NbCuAg (space group Cmme), (001) surface / r²SCAN / surface energy 0.81 J/m2
monoclinic VAl2Li2O5 (space group C2/m) / r²SCAN+U / density 3.89 g/cm³ / energy above competing phases 36 meV/atom
triclinic V2Ni6O9(113) surface (space group P-1) / r²SCAN / surface energy 1.09 J/m2
CsSc4S6 (space group P21/m) / r²SCAN / shear modulus 21 GPa / Young's modulus 55 GPa
rhombohedral Ga2PtCs (space group R-3m) / r²SCAN / shear modulus 20 GPa / Young's modulus 52 GPa
orthorhombic ordered In0.5Ga0.5Te (space group Pnnm), interstitial hydrogen (H_i) / r²SCAN+rVV10, against HSE06's band edges (remark: relaxed again to a b axis 7% shorter than its try's) / defect's donor level, below the conduction-band bottom 0.72 eV / defect's acceptor level, above the valence-band top 0.14 eV / defect's deepest level, from the nearer band edge 0.14 eV / formation energy of interstitial H⁺ at the valence-band top 1.70 eV
monoclinic Nb2HfY4O12 (space group C2/m) / HSE / calculated least direct gap 2.23 eV / calculated band gap with spin-orbit coupling 2.19 eV
rhombohedral CuBa3NaTe4 (space group R3m) / r²SCAN / density 4.88 g/cm³ / energy above competing phases 60 meV/atom / cohesive energy 3.80 eV/atom
monoclinic Ti4GdC2O4 (space group P2/m), element: O / r²SCAN / mean screening shift of O 1s 0.62 eV
MgAl2MoTe2S4 (space group R3m) / the study of doping limits (r²SCAN+rVV10, against HSE06's band edges) / p-type doping limit above the valence-band top 0.95 eV / n-type doping limit below the conduction-band bottom -0.34 eV
rhombohedral Bi3Pt3Ba8(11-20) surface (space group R3) / r²SCAN+rVV10 / surface energy 0.60 J/m2
Mg2AuScO4 (space group P-3m1) / HSEsol / volume 12.5 Å³/atom
CsCl-type PbLi / r²SCAN / calculated band gap 0.00 eV
triclinic Ir6Ru4Sb11Te9 (space group P1) / r²SCAN+rVV10 / volume 22.2 Å³/atom
kesterite CZGeS / HSE06 with spin-orbit coupling / calculated band gap 1.90 eV; vs measured: band gap 2.25 eV (single crystal, spectroscopic ellipsometry at room temperature)
KC8 (space group Fddd), (001) surface / the study of adsorption in HSE06 (starting from r²SCAN's structures) / adsorption energy of O by HSE06 0.48 eV
orthorhombic MgLi2SiS4 (space group Pmn21) / r²SCAN / net magnetic moment 0.00 μB/atom
Ho21Ga40Sb2 (space group P-1) / HSE (remark: 4f levels left out) / calculated band gap 0.00 eV
FeTiN2 (space group Pmma) / r²SCAN / shear modulus 71 GPa / Young's modulus 190 GPa
orthorhombic Hf2CaN3(102) surface (space group Fddd) / r²SCAN / surface energy 1.56 J/m2
trigonal Sn3Ag5PtLi3 (space group P3m1) / r²SCAN / volume 17.6 Å³/atom
hexagonal TaBe4NaO7 (space group P63mc) / r²SCAN / volume 8.8 Å³/atom
orthorhombic YCaPS (space group Pmmn), neutral vacancy on the sulfur sublattice (V_S) / r²SCAN / change of the net moment by a vacancy 1.01 μB
InAlO3 (space group Pnma), interstitial H / a hydrogen-like model (on r²SCAN's band mass) (remark: a hydrogen-like estimate) / defect's donor level, below the conduction-band bottom 0.01 eV / defect's deepest level, from the nearer band edge 0.01 eV